Computed values

When the (111) surface of Cd15Zn16HfSiTe31 (space group Cm) is calculated with r²SCAN (remark: may be polar), the γ_surf is 0.32 J m-2.

When CuGaPb2 (space group I4/mcm) is calculated with r²SCAN, the heat of formation is 0.09 eV atom⁻¹.

When La2Ir (space group P-3m1) is calculated with r²SCAN, the calculated electronic band gap is 0.00 eV.

When IrSn2 (space group Cmce) is calculated with r²SCAN, the mean atomic volume is 20.6 A^3/atom. In experiments on IrSn2 (Fm-3m), the volume is 21.22 Å³/atom (diffraction).

When the (001) surface of CsC8Te (space group Pmmm) is calculated with r2SCAN+rVV10, the γ_surf is 0.09 J m-2.

When CeAl3 (space group Pm-3m) is calculated with r²SCAN, the net spin moment is 0.00 μB per atom.

We ran r²SCAN on Sc15HfO24 (space group R-3) and found that its heat of formation is -3.81 eV atom⁻¹.

When CsTi24O6N21 (space group Cm) (face: (1 3 6)) is calculated with r²SCAN, the area fraction of {136} facets in the Wulff shape is 28 %.

When Ga2AlN3 (space group Cmc21) is calculated with r2SCAN+rVV10, the mass per unit volume is 5.25 g/cm^3, the ΔE vs. competing phases is 4 meV atom⁻¹ and the E_coh is 5.06 eV atom⁻¹.

We ran r²SCAN on K2TlIn9Ga6O24(001) (space group C2/m) and found that its γ_surf is 0.31 J m-2.

When Sc4Co7Ge6 (space group Im-3m) is calculated with r²SCAN, the shear modulus μ is 102 GPa and the elastic modulus (E) is 246 GPa.

We ran r2SCAN+rVV10 on GaZrSe3 (space group P-3m1) and found that its heat of formation is -1.21 eV atom⁻¹.

We ran r2SCAN+rVV10 on LiSnP (space group P63mc) and found that its net spin moment is 0.00 μB per atom.

When Cs8Mg32Sb3As21 (space group P4/mmm) (gap: HSE06, wavelength: 589, thickness: 500) is calculated with an independent-particle absorption spectrum (r2SCAN, shifted to HSE06's gap), the calculated blueshift of the optical absorption onset from the electronic band gap is 0.44 eV, the index of refraction n for 589 nm light is 2.97 and the Δn(589 nm) is 0.053.

When HfWNi6 (space group P63/mmc) is calculated with r²SCAN, the net spin moment is 0.00 μB per atom.

We ran r²SCAN on CsAg7Bi8F32(010) (space group Immm) and found that its γ_surf is 0.34 J m-2.